Calculated properties

formula  space group  case  method  remark  V/N [Å³ per atom]  expt.
MgZnO₂  #156  under biaxial strain of +0.5% in the (0001) plane  PET-OMat-S+D3(BJ) (machine-learned potential)  -  12.1  -
Mo3Mn3B8  Pmm2  -  GGA-PBE  -  8.8  -
Cd3Hg3S4Se2  Cm  +0.8% uniaxial strain along [100]  SevenNet-0 (machine-learned potential)  -  28.0  -
Pt₂NiGe₂  #38  under an applied pressure of 2.5 GPa  GGA-PBE  -  15.3  -
Ti₂MoFe  #10  -1% uniaxial strain parallel to [001]  GGA-PBE  -  14.5  -
InGaSe₃  #194  -  GGA-PBE  -  25.9  -
Ge3Si3N8  Pm  +0.8% biaxial strain in the (010) plane  PET-MAD-S 1.6 (machine-learned potential)  -  11.5  -
rhombohedral Sb  R-3m  -2% biaxial strain in the (0001) plane  GGA-PBE  -  32.0  unstrained Sb (R-3m): volume = 29.96 Å³/atom (4 K, diffraction)
TiNb₂MoCo₈  #115  under biaxial strain of +2% in the (100) plane  GGA-PBE  -  12.7  -
MgCd₂S₃  #186  under biaxial strain of -1% in the (101̄0) plane  r²SCAN  -  24.3  -
V₂TaNbO₈  #6  ISPIN = 1  LDA  -  10.5  -
In5Ga3  C2/m  -  SevenNet-0 (machine-learned potential)  doubtful  24.9  -
Hf₃C₂  #194  under an applied pressure of 1.5 GPa  SevenNet-0 (machine-learned potential)  -  15.4  -
K₃Ta₂NbO₉  #123  under biaxial strain of +1% in the (110) plane  GGA-PBEsol  -  12.8  -
WGeSiO₆  #3  under an applied pressure of 6 GPa  rev-vdW-DF2  -  14.2  -
K2TaNbO6  Fm-3m  -  GGA-PBE  -  13.1  -
RbWN₂F  #123  -  GGA-PBE  -  14.0  -
WS₂  #227  -  WC  -  16.9  WS2 (R3m): volume = 17.74 Å³/atom (diffraction)
ZrTiSi₂  #59  under an applied pressure of 8 GPa  GGA-PBEsol  -  15.3  -
CsCuBr₃  #20  -  GGA-PBEsol  -  29.6  volume = 30.98 Å³/atom (diffraction)
rock-salt AlAs  #225  -  GGA-PBE  -  18.7  AlAs (F-43m): volume = 22.67 Å³/atom (diffraction)
PtNiSi2  Pmn21  +3% uniaxial strain along [010]  PET-OMAD-S (machine-learned potential)  -  13.5  -
Sc₂InGaS₆  #187  -  r²SCAN  -  22.0  -
Al3NAs2  I-4m2  -  LDA  -  17.2  -
GaBN₂  #160  under an applied pressure of 5 GPa  LDA  -  8.3  -
macedonite (PbTiO₃)  -  +1.5% uniaxial strain parallel to [001]  GGA-PBE  doubtful: it relaxed to a cell whose proportions differ from the given one's by over 8%  14.2  unstrained PbTiO3 (P4mm): volume = 12.63 Å³/atom (diffraction)
Nb₂VN₃  #12  under biaxial strain of +2% in the (001) plane  PET-OMat-S (machine-learned potential)  -  10.5  -
LaYTa₂O₈  #5  -  r²SCAN  -  13.0  -
beta-Si₃N₄  -  under biaxial strain of -1% in the (0001) plane  CHGNet 0.3.0 (machine-learned potential)  -  10.5  unstrained Si3N4 (P63/m): volume = 10.40 Å³/atom (295 K, diffraction)
B20 NiSi  #198  -  AM05  -  11.1  NiSi (Pnma): volume = 12.15 Å³/atom (diffraction)
Ti₃W₃Al₂C₄  #156  -  GGA-PBE  -  12.3  -
3C-SiC  #216  under an applied pressure of 7.5 GPa  PET-MAD-S 1.6 (machine-learned potential)  -  10.0  SiC (F-43m) at ambient pressure: volume = 10.35 Å³/atom (diffraction)